Calculated properties

Ni5Si3 (space group Cmmm)
functional: DFT-PBE
density of states within about 0.2 eV of the Fermi level: 0.444 states/eV per atom
shear modulus (Hill average): 73.55 GPa
Young's modulus (Hill average): 196.7 GPa
Poisson's ratio (Hill average): 0.337
longitudinal speed of sound in a polycrystal: 6.500 km/s
transverse speed of sound in a polycrystal: 3.221 km/s
observed: Ni5Si3 (phase not stated): Young's modulus = 176.58 GPa

tetragonal IrMn6N2Ni (space group P4/mmm)
functional: DFT-PBEsol
density of states within about 0.2 eV of the Fermi level: 1.228 states/eV per atom

tetragonal CNNb2 (space group P4/mmm), +4.5% strain applied along the [100] axis
functional: DFT-r2SCAN
calculated band gap: 0.00 eV

NaLaRu2O6 (space group Amm2)
functional: MACE-MPA-0 (machine-learned potential)
formation energy: -1.81 eV per atom

theta-Al2Cu, at 6 GPa
functional: DFT-PBEsol
volume: 13.8 Å³ per atom
observed: Al2Cu (I4/mcm) at ambient pressure: volume = 14.96 Å³/atom (diffraction)

tetragonal As4Mg2SiSn (space group I-4), (110) plane strained biaxially by -3%, remaining dimensions unchanged
functional: DFT-PBEsol
mean distance to the nearest neighbour: 2.411 Å
shortest distance from Mg to its first shell of neighbours: 2.539 Å
longest distance from Mg to its first shell of neighbours: 2.584 Å

tetragonal HgMgS2 (space group P-4m2), (001) plane strained biaxially by -3.6%, remaining dimensions unchanged
functional: HSE06@PBE
calculated smallest direct gap: 2.316 eV

monoclinic O4SiTi (space group P2)
functional: rigid-ion Morse (force field)
lowest optical phonon at the zone centre (negative if imaginary): 31.99 cm⁻¹

orthorhombic AuIn4Ni6Pd (space group Pmm2), (001) plane strained biaxially by +1.6%, remaining dimensions unchanged
functional: DFT-PBE
mean distance to the nearest neighbour: 2.587 Å
shortest distance from Pd to its first shell of neighbours: 2.554 Å
longest distance from Pd to its first shell of neighbours: 2.638 Å

tetragonal HIKLi (space group P4mm), (100) biaxial strain, ε = -1.5%
functional: DFT-PBE
calculated smallest direct gap: 3.871 eV

tetragonal FeGe2LaPt (space group I-4m2), (001) plane strained biaxially by +3%, remaining dimensions unchanged
functional: DFT-PBE
mean distance to the nearest neighbour: 2.702 Å
shortest distance from Ge to its first shell of neighbours: 2.530 Å
longest distance from Ge to its first shell of neighbours: 2.717 Å

ZrTi3O8 (space group C222), -3% uniaxial strain along [001]
functional: DFT (LDA)
remark: doubtful
hole mass (harmonic mean over directions): 2.740 m_e

Ti2HfCN2 (space group Imm2)
functional: DFT-PBEsol
lattice constant a: 3.080 Å
lattice constant b: 4.336 Å
lattice constant c: 9.247 Å
density: 8.451 g/cm³
mean distance to the nearest neighbour: 2.134 Å

tetragonal PbSSeZn (space group P4/mmm)
functional: DFT-r2SCAN
lattice constant a: 3.988 Å
lattice constant c: 5.810 Å
density: 6.895 g/cm³
mean distance to the nearest neighbour: 2.820 Å

orthorhombic Mo2N5W3 (space group Amm2)
functional: PET-OMat-S (machine-learned potential)
shear modulus (Hill average): 133.2 GPa
Young's modulus (Hill average): 355.3 GPa

monoclinic Cr2Hf5N8W (space group Cm)
functional: DFT-HSE06
remark: not the ground state
net magnetic moment: 0.35 μB per atom

orthorhombic AlAsGaN (space group Pmc21)
functional: MACE-MPA-0 (machine-learned potential)
remark: doubtful: it relaxed to a cell whose proportions differ from the given one's by over 8%
volume: 16.4 Å³ per atom

trigonal MoPtS2Te2 (space group P3m1)
functional: rVV10
formation energy: -0.21 eV per atom

hexagonal S2Ta (space group P63mc), cell parameters taken from TaSe2
functional: DFT-PBE
remark: doubtful
density of states within about 0.4 eV of the Fermi level: 0.645 states/eV per atom

gamma-N3Nb4 (space group I4/mmm), (100) biaxial strain, ε = +3%
functional: PET-OMat-S (machine-learned potential)
energy relative to the unstrained cell: 36.58 meV/atom
mean in-plane stress, positive in tension: 14.53 GPa

triclinic GeN8Si2SnZn4 (space group P1), (001) biaxial strain, ε = -1%
functional: DFT (LDA)
calculated band gap: 2.25 eV

rhombohedral CuLi (space group R-3m)
functional: vdW-DF-cx
volume: 12.4 Å³ per atom

rutile GeO2 (space group P42/mnm), +3.38% [110]/[001] shear strain
functional: GW (G₀W₀@PBE)
calculated smallest direct gap: 3.632 eV
observed: unstrained GeO2 (rutile, P42/mnm): optical gap = 5.35 eV (direct-allowed transition)

orthorhombic Ge3O8Ti (space group Immm)
functional: GLLB-SC
remark: doubtful
mean electron effective mass: 0.59 electron masses

hexagonal DyFe6Ge2Sn4 (space group P6/mmm)
functional: DFT-PBE
volume: 16.3 Å³ per atom

α-Si3N4 (space group P31c), -2.25% biaxial strain in the (0001) plane, other dimensions held
functional: MACE-MPA-0 (machine-learned potential)
energy relative to the unstrained cell: 18.66 meV/atom
mean in-plane stress, positive in tension: -12.95 GPa

corundum-type Ga2O3
functional: HSE06@PBE
calculated smallest direct gap: 4.167 eV
observed: smallest direct gap = 5.3 eV (α (corundum))

alpha-GeTe (space group R3m)
functional: DFT (LDA)
volume: 26.4 Å³ per atom
observed: GeTe (Fm-3m): volume = 27.16 Å³/atom (diffraction)

orthorhombic Br4KSc (space group Cmmm)
functional: DFT (LDA)
remark: doubtful
mean electron effective mass: 1.42 electron masses

rhombohedral AlInN2 (space group R3m), (0001) biaxial strain, ε = +2%
functional: DFT-PBEsol
lattice constant a: 3.367 Å
lattice constant c: 16.23 Å
density: 5.310 g/cm³
mean distance to the nearest neighbour: 1.965 Å
shortest distance from In to its first shell of neighbours: 2.114 Å
longest distance from In to its first shell of neighbours: 2.180 Å

Na3PaF8 (space group I4/mmm), +2.4% uniaxial strain along [001]
functional: DFT-r2SCAN
lattice constant a: 5.401 Å
lattice constant c: 11.08 Å
density: 4.646 g/cm³
mean distance to the nearest neighbour: 2.261 Å
shortest distance from Pa to its first shell of neighbours: 2.210 Å
longest distance from Pa to its first shell of neighbours: 2.210 Å
observed: unstrained Na3PaF8 (tetragonal, I4/mmm): a = 5.487, c = 10.89 Å

hexagonal EuGe2NiPt2 (space group P63/mmc)
functional: PBE+U
lattice constant a: 4.276 Å
lattice constant c: 14.18 Å